DFT results

HSE06+BSE predicts that Mg2GeSiN4 (I-4) has a n(589 nm) with excitonic effects of 2.242. HSE06+BSE gives rock-salt zinc oxide (Fm3̄m, #225) (+0.5% [001] uniaxial strain) a n(589 nm) with excitonic effects of 2.243. Measurements on unstrained ZnO (zincite, P63mc) find a refractive index of 2.013 (at 589 nm). HSE06+BSE predicts that γ-tellurium dioxide (-2.4% [100] uniaxial strain) has a n(589 nm) with excitonic effects of 2.431. Experiment gives unstrained TeO2 (amorphous) a refractive index of 2.2 (at 589 nm). HSE06+BSE predicts that BeSe (P4/nmm) (-1% uniaxial strain along [100]) has a n(589 nm) with excitonic effects of 2.518. HSE06+BSE predicts that sinoite (disilicon dinitride oxide) (+1.12% [001]/[100] shear strain) has a n(589 nm) with excitonic effects of 1.921. In the lab, unstrained Si2N2O (sinoite, Cmc21) shows a refractive index of 1.85 (at 589 nm, greatest principal value). HSE06+BSE predicts that barium stannate (BaSnO₃) (Cmmm, #65) (with the lattice vectors of BaTiO₃) has a n(589 nm) with excitonic effects of 2.087. Experimentally, unstrained BaSnO3 (cubic perovskite, Pm-3m) has a refractive index of 2.2 (single crystal, at 400 nm). HSE06+BSE predicts that ordered Sr₀.₅Ca₀.₅O (I4₁/amd, #141) has a n(589 nm) with excitonic effects of 1.935. HSE06+BSE predicts that SiH3I (Pmn21) (at 4.5 GPa) has a n(589 nm) with excitonic effects of 2.321. HSE06+BSE predicts that AlSiCN (P3m1, #156) ((112̄0)-plane biaxial strain: -3%) has a n(589 nm) with excitonic effects of 2.508. HSE06+BSE gives Rb4ClBr3 (Pm-3m) (+1.2% uniaxial strain along [110]) a n(589 nm) with excitonic effects of 1.758. HSE06+BSE predicts that ordered Hf₀.₂₅Zr₀.₇₅O₂ (Pm, #6) has a n(589 nm) with excitonic effects of 2.431. HSE06+BSE gives Na₂TaBiO₆ (R3, #146) ((101̄0)-plane biaxial strain: -1.6%) a n(589 nm) with excitonic effects of 2.421. HSE06+BSE predicts that CaPb₂TeO₆ (C2/m, #12) has a n(589 nm) with excitonic effects of 2.382. G0W0+BSE gives α-silicon nitride (+6.75% [0001]/[112̄0] shear strain) a n(589 nm) with excitonic effects of 2.069. As measured, unstrained Si3N4 (α, P31c) has a refractive index of 2.1 (single crystal). HSE06+BSE gives rutile tin dioxide (P4₂/mnm, #136) (-4.5% [110] uniaxial strain) a n(589 nm) with excitonic effects of 2.058. Experimentally, unstrained SnO2 (tetragonal, P42/mnm) has a refractive index of 1.997 (293 K). G0W0+BSE predicts that ScBiO₃ (R3̄, #148) has a n(589 nm) with excitonic effects of 2.579. HSE06+BSE predicts that B1 aluminum nitride (uniaxial [111] strain of +1.6%, laterally clamped) has a n(589 nm) with excitonic effects of 2.374. Experiment gives unstrained AlN (P63mc) a refractive index of 2.11 (at 1550 nm, 300 K). HSE06+BSE gives Mg₂HfO₄ (C2/m, #12) a n(589 nm) with excitonic effects of 1.911. HSE06+BSE predicts that boron nitride (BN) (F4̄3m, #216) (+1% [001] uniaxial strain) has a n(589 nm) with excitonic effects of 2.243. In experiments on unstrained BN (F-43m), the refractive index is 2.1 (300 K, infrared). G0W0+BSE gives cadmium zirconate (CdZrO₃) (Pnma, #62) a n(589 nm) with excitonic effects of 2.288. HSE06+BSE predicts that MgZnO2 (C2/c) has a n(589 nm) with excitonic effects of 2.011. HSE06+BSE predicts that MgBe₂Te₃ (Cc, #9) has a n(589 nm) with excitonic effects of 2.913. G0W0+BSE gives ordered Mg₀.₅Zn₀.₅S (Pmc2₁, #26) a n(589 nm) with excitonic effects of 2.235. HSE06+BSE predicts that InBiO3 (R-3) has a n(589 nm) with excitonic effects of 2.632.